Task: estimate the MACE-MPA-0 (machine-learned potential) result for LaCu3S3 (space group R-3).
Answer: lowest ω_opt(Γ) (< 0 if imaginary) 66.67 cm^-1

Task: estimate the SevenNet-0+D3(BJ) (machine-learned potential) result for YLaAl2O6 (space group P-3m1).
Answer: lowest ω_opt(Γ) (< 0 if imaginary) 98.70 cm^-1

Task: estimate the PBEsol result for RbH2PO3Te (space group Cm).
Answer: lowest ω_opt(Γ) (< 0 if imaginary) 68.57 cm^-1, direction-averaged optical dielectric constant 3.290 and long-wavelength index of refraction (isotropic average) 1.814

Task: estimate the PBE result for Ta2O5 (space group Cmmm).
Answer: lowest ω_opt(Γ) (< 0 if imaginary) -28.08 cm^-1, direction-averaged optical dielectric constant 5.455 and long-wavelength index of refraction (isotropic average) 2.336
In experiments on Ta2O5 (phase not stated), the electronic permittivity is 4.84 (from refractive index squared) and the refractive index is 2.24 (single crystal, at 514.5 nm).

Task: estimate the revPBE+D3 result for Cd2AsI (space group P3m1) (+4.5% shear strain between [0001] and [1-100]).
Answer: lowest ω_opt(Γ) (< 0 if imaginary) 33.32 cm^-1

Q: What does PBE+D3 give for SrCuSb (space group F-43m)?
A: The lowest ω_opt(Γ) (< 0 if imaginary) is 116.2 cm^-1.

Task: estimate the PET-MAD-S 1.6 (machine-learned potential) result for TiPt3Si3Ge (space group Pm).
Answer: lowest ω_opt(Γ) (< 0 if imaginary) 61.31 cm^-1

Q: What does r2SCAN give for a sheet of WMoTe4?
A: The lowest ω_opt(Γ) (< 0 if imaginary) is 74.22 cm^-1.

Task: estimate the SevenNet-0 (machine-learned potential) result for YScTa2O8 (space group Cm).
Answer: lowest ω_opt(Γ) (< 0 if imaginary) 70.67 cm^-1

Q: What does PBEsol give for CaI2 (space group Pnnm) (remark: doubtful)?
A: The lowest ω_opt(Γ) (< 0 if imaginary) is 33.25 cm^-1.

Task: estimate the RPBE result for zinc blende GaBi (-1% biaxial strain in the (110) plane).
Answer: lowest ω_opt(Γ) (< 0 if imaginary) 164.2 cm^-1

Q: What does PBE+D3(BJ) give for 2H-SnS2?
A: The lowest ω_opt(Γ) (< 0 if imaginary) is 199.6 cm^-1 and the direction-averaged optical dielectric constant is 8.057.
As measured, it has an electronic permittivity of 7.6 (in the basal plane).

Task: estimate the PET-OMat-S (machine-learned potential) result for In2PSb (space group R3m).
Answer: lowest ω_opt(Γ) (< 0 if imaginary) 37.55 cm^-1

Q: What does PBE give for La2FeCoSi2 (space group P-4m2)?
A: The lowest ω_opt(Γ) (< 0 if imaginary) is 96.40 cm^-1.

Q: What does BLYP give for wurtzite AlN (space group P63mc)?
A: The lowest ω_opt(Γ) (< 0 if imaginary) is 244.9 cm^-1, the direction-averaged optical dielectric constant is 4.380, the long-wavelength index of refraction (isotropic average) is 2.093 and the optical anisotropy Δn (n_e − n_o) is 0.045.
As measured, it has an electronic permittivity of 4.6 and a refractive index of 2.15 (wurtzite, 300 K, infrared).

Task: estimate the MACE-MPA-0 (machine-learned potential) result for Hf2Si2SeS (space group P4mm).
Answer: lowest ω_opt(Γ) (< 0 if imaginary) 92.31 cm^-1